| crystal | symmetry | system | theory | remark | theoretical band gap [eV] | experimental value |
|---|---|---|---|---|---|---|
| TiSiO4 | Pmmm, no. 47 | -1% (001) biaxial strain | mBJ | - | 2.3 | - |
| In4AlN3Sb2 | Imm2, no. 44 | - | MS0 | - | 0.0 | - |
| Ti2Al3 | I4/mmm, no. 139 | - | PBEsol | - | 0.0 | - |
| InBN2 | P-6m2, no. 187 | - | LAK | - | 0.0 | - |
| Ni2MoGe2Si4 | C222, no. 21 | - | r2SCAN | - | 0.0 | - |
| Mn4P3 | C2/m, no. 12 | - | SOGGA | - | 0.0 | - |
| Ti2Rh | I4/mmm, no. 139 | at a pressure of 5 GPa | PBEsol | - | 0.0 | Ti2Rh (phase not stated) at ambient pressure: band gap = 0 eV (a metal, no gap) |
| La6BiSe8 | Fm-3m, no. 225 | - | MS-PBEl | - | 0.0 | - |
| Hf5Ir | C2/m, no. 12 | at the lattice parameters of Ta5Ir | HISS | - | 0.0 | - |
| Pb3Ge5Se2Te6 | Cm, no. 8 | +1% uniaxial deformation along [100], cell otherwise fixed | HSE06 | - | 0.7 | - |
| ScNbO4 | Cmmm | +0.8% uniaxial strain along [100] | evGW0@r²SCAN | - | 3.8 | ScNbO4 (P2/c): optical gap = 4.8 eV (from a fit with excitons, not a Tauc plot, at room temperature, by diffuse reflectance, on a powder) |
| Bi3GaS3Te3 | Pm, no. 6 | +2.4% (001) biaxial strain | LDA | - | 0.4 | - |
| TiNb3C4 | Pmm2 | on the lattice of TiNb3B4 | vdW-DF3-opt1 | - | 0.0 | - |
| NiPtTe10 | C2/m, no. 12 | +2% biaxial strain parallel to (001), zero out-of-plane strain | HSE06 | - | 0.0 | - |
| Ti2Cu4Ni2B | I4/mmm, no. 139 | - | HSE06 | - | 0.0 | - |
| Au2AgIn2Sn | R3m | -3.6% biaxial strain in the (0001) plane | PBEsol | - | 0.0 | - |
| Fe5Al3 | Cmmm, no. 65 | uniaxial strain ∥ [001]: +1.5% | r2SCAN | doubtful: it relaxed to a cell whose proportions differ from the given one's by over 8% | 0.0 | - |
| ZnBiAsO5 | P-1, no. 2 | at the lattice parameters of MnBiAsO5 | HSE06 | - | 4.7 | - |
| HgHfN2 | P3m1 | - | HSE06 | - | 1.4 | - |
| ZrSnSSe3 | Cm, no. 8 | +1.6% biaxial strain parallel to (100), zero out-of-plane strain | HISS | doubtful | 0.7 | - |
| MgBeMn2Te4 | Cm | +3% uniaxial strain along [010] | GW (G0W0 from r²SCAN) | - | 3.1 | - |
| CdGeP2 | P-4m2 | - | BLYP | - | 0.0 | CdGeP2 (I-42d): band gap = 1.8 eV |
| SrNiIn | Pnma, no. 62 | at the lattice parameters of SrPtIn | HSEsol+SOC | - | 0.0 | - |
| Pd4CuIn5 | P3m1, no. 156 | - | mBEEF | - | 0.0 | - |